First-principles data

* Ca3Ag3AsP2 (P-62m): r2SCAN lattice constant a 7.097 Å, lattice constant c 8.418 Å, density 5.252 g/cm³, mean distance to the nearest neighbour 2.784 Å, mean distance from As to its 9 nearest neighbours 2.933 Å
* ordered SnS0.8Se1.2 (P-3m1), P substituting for S (site 2 of 2), 25% P: PBE+D3(BJ) lattice constant a 3.831 Å, lattice constant c 28.30 Å, mean distance from the doped site to its 3 nearest neighbours 2.540 Å, change in volume per atom -1.213 %
* RuCo2, thin (100)-oriented layer, about 9 Å thick ({10-12} on the underlying hexagonal axes), with Rh for the outermost Co: LDA work function 4.90 eV
* ordered CdS0.25Se0.75 (P3m1), Bi substituting for Se (site 2 of 3), 1 in 12: PBE+D3(BJ) (remark: doubtful: the moment doesn't fit the electron count, so bands are partly filled on this k-mesh) net spin moment of the cell 0.604 μB, largest spin moment on one atom 0.123 μB
* RuNiSi2 (Pmn21): PBEsol shear modulus (Hill average) 119.3 GPa, Young's modulus (Hill average) 301.5 GPa, Poisson's ratio (Hill average) 0.264, longitudinal speed of sound in a polycrystal 7.235 km/s, transverse speed of sound in a polycrystal 4.098 km/s, elastic Debye temperature 582.7 K
* TaCo2Ag (P4/mmm), vanadium substituting for Ta, 12.5% V: PBE density of states within about 0.4 eV of the Fermi level 0.527 states/eV per atom
* CuPt-ordered InGaAs2 (R3m), (11-20) surface, 8.4 Å film: TPSS (remark: doubtful: it includes the strain energy of another functional's geometry) surface energy 0.44 J/m2
* WSTe (P-6m2), neutral missing S atom, 24-atom cell: LDA (remark: doubtful) net spin moment of the cell 0.127 μB, largest spin moment on one atom 0.030 μB
* Ni2Al5 (P63/mmc), Ag substituting for Ni (9-fold site), 1 in 8: PBEsol substitution energy 2.40 eV
* B1 lead sulfide, (1 1 0) surface, 8.5 Å film: PBEsol ionization potential 4.72 eV [experiment: PbS (Fm-3m): ionisation energy 5 eV (photoemission threshold)]
* Ta2NbC3 (P-3m1), W substituting for Nb, 1 in 4: PW91 density of states within about 0.4 eV of the Fermi level 0.326 states/eV per atom
* w-boron nitride (P63mc), (10-10) surface, 11.0 Å film: PET-MAD-S 1.6 (machine-learned potential) surface energy 2.18 J/m2
* columbite titanium dioxide, (0 0 1) surface, 9.8 Å film: PBEsol surface energy 1.17 J/m2 [experiment: TiO2 (rutile, P42/mnm): mean surface energy 2.2 J/m² (calorimetry)]
* B27 titanium monosilicide, neutral missing Ti atom, 32-atom cell, Si-rich: PBEsol formation energy 1.77 eV
* indium monosulfide (R3m), free-standing 2D crystal, 2 layers: HSE06@PBE theoretical smallest direct gap 2.131 eV [experiment: bulk InS (Pnnm): smallest direct gap 2.44 eV (single crystal, 300 K, optical measurements)]
* MgSn5O6 (Pmm2), free-standing 2D crystal, 1 layer: PBE+D3(BJ) formation energy -1.41 eV/atom